Computed values

| formula | symmetry | case | method | remark | calculated bandgap [eV] | measured |
|---|---|---|---|---|---|---|
| monoclinic In$_3$GaSe$_3$S | Cm | -1% biaxial strain in the (100) plane | LDA | - | 0.74 | - |
| monoclinic Cu$_4$NiSi$_2$S$_7$ | C2 | - | r²SCAN | - | 0.00 | - |
| orthorhombic InGa$_2$BP$_4$ | Amm2 | - | TASK | - | 1.07 | - |
| hexagonal zinc telluride (ZnTe) | P6$_3$mc | -1% biaxial strain in the (0001) plane | HSE06@PBE | - | 2.14 | unstrained ZnTe (cubic, F-43m): band gap = 2.26 eV (300 K) |
| tetragonal FePd$_5$Sb | P4/mmm | - | r²SCAN | - | 0.00 | - |
| Ta3NbO10 | P1 | -1.5% uniaxial strain along [100] | LDA | - | 2.67 | - |
| Au2AgCu2Ga2 | C2/m | - | HSE06 | - | 0.00 | - |
| YbB12 | Fm-3m | - | SCAN+rVV10 | 4f levels left out | 0.00 | band gap = 0.01 eV (cubic UB12-type, high-resolution photoemission spectroscopy) |
| orthorhombic HfTa$_2$C | Cmmm | Cmmm order with 44% unlike pairs | GGA-PBEsol | - | 0.00 | - |
| spinel MgV$_2$O$_4$ | - | - | LAK | not the ground state | 0.00 | - |
| AuSbTe2 | Cmmm | - | HSE06 | - | 0.00 | - |
| orthorhombic RuIr$_3$O$_8$ | Immm | -3% biaxial strain in the (100) plane | TPSS | - | 0.00 | - |
| cubic TiRu$_7$ | Fm$\bar{3}$m | - | rSCAN | - | 0.00 | - |
| Ga2GeO5 | Cmcm | - | r2SCAN+D3(BJ) | - | 3.37 | - |
| triclinic C$_{22}$H$_{32}$Se$_4$ | P$\bar{1}$ | - | r2SCAN+D3(BJ)-ATM | - | 1.59 | - |
| tetragonal tungsten oxytetrachloride (WOCl$_4$) | I4 | - | HSE06 | - | 2.91 | - |
| rhombohedral Ca$_4$Ag$_3$Ge | R$\bar{3}$m | at 4.5 GPa | r²SCAN | - | 0.00 | - |
| alpha-GeSe | Pnma | +1.5% biaxial strain in the (001) plane | LMBJ | - | 1.18 | unstrained GeSe (Pnma): band gap = 1.0 eV (single crystal, optical absorption) |
| monoclinic Nb$_2$PbO$_6$ | C2/c | - | evGW0@r2SCAN | - | 4.43 | - |
| trigonal SrTiV$_2$O$_8$ | P$\bar{3}$m1 | - | HSE06 | - | 3.73 | - |
| rhombohedral Pb$_3$Si$_{13}$ | R3m | at 6 GPa | HSE06 | - | 0.00 | - |
| orthorhombic PbCdSnTe$_3$ | Imm2 | - | HSE06 | - | 0.00 | - |
| Ca2TiO4 | P4122 | +1.5% uniaxial strain along [001] | HSE06 | - | 4.92 | - |
| Ra4SrTe5 | R-3m | - | B1WC | - | 2.57 | - |